| Crystal | Space group | Case | Theory | Remark | Theoretical VBM–CBM gap [eV] | measured |
|---|---|---|---|---|---|---|
| orthorhombic Pb3(B3O7)(NO3) | Pnma | - | r2SCAN+rVV10 | - | 3.5 | - |
| hexagonal perovskite Ba5Nb4O15 | - | r²SCAN-relaxed geometry | PBEsol with ACBN0's U's | - | 3.6 | band gap = 3.59 eV (powder, UV-vis diffuse reflectance) |
| orthorhombic tetrapotassium hexaniobate | Pna21 | - | PBE | - | 2.8 | band gap = 3.3 eV |
| orthorhombic caesium lead bromide | - | structure from r2SCAN with the rVV10 vdW correction | HSE06 with spin-orbit coupling | - | 1.5 | - |
| Ca2ZnSi2O7 | P-421m | - | B3LYP | - | 6.2 | - |
| trigonal Bi4GeTe7 | P-3m1 | structure from r2SCAN with the rVV10 vdW correction | PBE0 | - | 1.4 | band gap = 0.22 eV (0 K) |
| ReO3-type scandium(III) fluoride | - | - | PBE0 | - | 9.6 | - |
| tetragonal thorium oxide sulfide | P4/nmm | r²SCAN-relaxed geometry | mTASK | - | 2.3 | optical gap = 2.22 eV (at an unstated temperature, by optical absorption, on a single crystal) |
| monoclinic BaGa2Si2O8 | C2/c | - | B3LYP | - | 6.1 | - |
| orthorhombic caesium tin iodide | Pnma | structure from r2SCAN with the rVV10 vdW correction | G0W0@HSE06 | it relaxed far from the starting structure | 1.6 | - |
| NaCl-type neodymium(III) nitride | - | - | HSE06+D3 | 4f levels left out | 0.5 | - |
| Sr3Cu2Sc2O5S2 | I4/mmm | on the r2SCAN structure | LAK | - | 2.6 | band gap = 3.14 eV (undoped) |